Compound; Symmetry; Case; Method; Remark; Result; experiment
ordered Si0.5Ge0.125Sn0.375; P3m1; (0001) plane strained biaxially by -0.8%; N12; -; cell volume per atom 25 Å^3/atom; -
Zn3HgSe2Te2; Amm2; -; PET-OMat-S (machine-learned potential); -; cell volume per atom 28 Å^3/atom; -
Bi2O2Te; I4/mmm; -0.5% uniaxial strain along [110]; PET-OMAD-S (machine-learned potential); -; cell volume per atom 20 Å^3/atom; -
ZrPt5Co2; I4/mmm; treated as non-magnetic; OFR2; doubtful: it includes the strain energy of another functional's geometry; ΔE vs. the FM-initialized calculation 439.1 meV per Co atom; -
chalcopyrite copper gallium disulfide; I-42d; (110) plane strained biaxially by -3.6%; B1WC; -; theoretical electronic band gap 2.2 eV; unstrained CuGaS2 (I-42d): band gap = 2.4 eV
chalcopyrite silver indium diselenide; I-42d; -; SevenNet-l3i5 (machine-learned potential); -; cell volume per atom 29 Å^3/atom; volume = 27.27 Å³/atom (diffraction)
Y6NbS12; R-3; -; MACE-MPA-0 (machine-learned potential); -; "isotropic shear modulus μ (Hill approximation) 15.96 GPa; modulus of elasticity (Hill average) 43.87 GPa; second-order elastic constant C11 80.59 GPa; second-order elastic constant C12 55.35 GPa; second-order elastic constant C13 41.24 GPa; second-order elastic constant C33 87.97 GPa"; -
tetragonal calcium titanium oxide perovskite; -; +0.8% [100] uniaxial strain; G0W0+BSE; -; "E_b (lowest direct exciton) 0.488 eV; real part of the complex refractive index at 589 nm with excitonic effects 2.439"; unstrained CaTiO3 (perovskite, Pnma): refractive index = 2.38 (at 589 nm, single value)
Sr2MgI6; C2/m; -; r2SCAN+D3(BJ); -; bulk modulus B_0 12 GPa; -
manganese(II) nitride (Mn3N2); I4/mmm; -; PBEsol+DMFT; -; theoretical electronic band gap 0.0 eV; -
CaTi2O4; Cmcm; (001) plane strained biaxially by +0.5%; r²SCAN; -; cell volume per atom 11 Å^3/atom; unstrained CaTi2O4 (Cmcm): volume = 10.87 Å³/atom (diffraction)
Sc3Hf2NbIr6; Cmmm; -; r2SCAN+SOC; -; cell volume per atom 17 Å^3/atom; -
SrMgO4; C2; +1.5% biaxial strain in the (100) plane, other dimensions held; HSE06; -; conduction-band effective mass 1.44 m0; -
MnFeGe; Pmmn; at p = 8 GPa; LDA (VWN); -; magnetization M 1.6 μB per atom; -
Ta3NiO8; Cm; -; r²SCAN; -; d_avg (Ta site to first-shell neighbours) 2.007 angstrom; -
ruthenium(VIII) oxide (RuO4); C2/c; -; r2SCAN+D3(BJ); -; "unit cell dimension a 9.143 angstrom; lattice parameter b 4.307 angstrom; unit-cell edge length c 8.270 angstrom; mass density 3.767 g cm⁻³; lattice angle β of the conventional cell 116.7 deg"; density = 3.29 g/cm³ (monoclinic, 298 K)
Cu2GaAlS4; Fmm2; -; r²SCAN; -; cell volume per atom 18 Å^3/atom; -
Fe2BC3; Fmm2; -; HSE12s; doubtful: it relaxed to a cell whose proportions differ from the given one's by over 8%; cell volume per atom 9 Å^3/atom; -
Na2AlH5; P4/mmm; (110) plane strained biaxially by +1.2%; EV93; -; conduction-band effective mass 0.48 m0; -
FrRb2VTe4; I-42m; -; SOGGA11; -; E_f -0.7 eV per atom; -
Ti2Si; I4/mcm; -; vdW-DF-cx; -; density of states N(E) averaged over approximately E_F ± 0.2 eV 0.510 states/eV per atom; -
L12 VPd3; -; -; rSCAN; doubtful: the cells may be in different spin or electronic states, so their differences needn't come from the stated change; "density of states N(E) averaged over approximately E_F ± 0.2 eV 1.208 states/eV per atom; mean magnitude of the group velocity on the Fermi surface 2.344 10⁵ m/s; DOS spin polarization near E_F 78.91 %; largest on-site spin moment 1.667 μB"; -
Rh; Fm-3m; +2% uniaxial strain along [110], other dimensions held; LDA (VWN); -; "density of states N(E) averaged over approximately E_F ± 0.2 eV 1.376 states/eV per atom; mean magnitude of the group velocity on the Fermi surface 5.869 10⁵ m/s"; -
Zr2PtNiSi4; Cmc2_1; ordered Cmc21 structure with 50% unlike-atom pairs; r²SCAN; -; "mass density 7.217 g cm⁻³; mean NN distance 2.484 angstrom; unit cell dimension a 6.051 angstrom; lattice parameter b 13.78 angstrom; unit-cell edge length c 6.057 angstrom"; -
LaCu6As2; P4/mmm; -; r²SCAN; -; density of states N(E) averaged over approximately E_F ± 0.2 eV 0.326 states/eV per atom; -
ZrMg2Ga; I4/mmm; -; r²SCAN; -; E_f -0.1 eV per atom; -
Pt5Pd2Zn; I4/mmm; -; PBEsol; -; cell volume per atom 15 Å^3/atom; -
HgZn3S3Te; P3m1; -; PBEsol; -; E_f -0.5 eV per atom; -
MoPt5Cu4; P4/mmm; (001) plane strained biaxially by -1%; SevenNet-0 (machine-learned potential); -; cell volume per atom 14 Å^3/atom; -
FeCoPt2Ni2; P-6m2; at p = 4 GPa; r²SCAN; -; magnetization M 1.2 μB per atom; -
LuSe2; Pmmn; -; PBEsol; -; "unit cell dimension a 3.963 angstrom; lattice parameter b 3.963 angstrom; unit-cell edge length c 8.079 angstrom; mass density 8.713 g cm⁻³; mean NN distance 2.852 angstrom; shortest center-to-vertex distance in the Lu coordination polyhedron 2.877 angstrom"; -
CeAuGe; P63mc; -2.4% biaxial strain in the (11-20) plane, other dimensions held; r²SCAN; -; "DOS spin polarization near E_F 95.25 %; largest on-site spin moment 0.725 μB"; unstrained CeAuGe (P63mc): ordered moment = 1.1 μB (for Ce, neutron powder diffraction)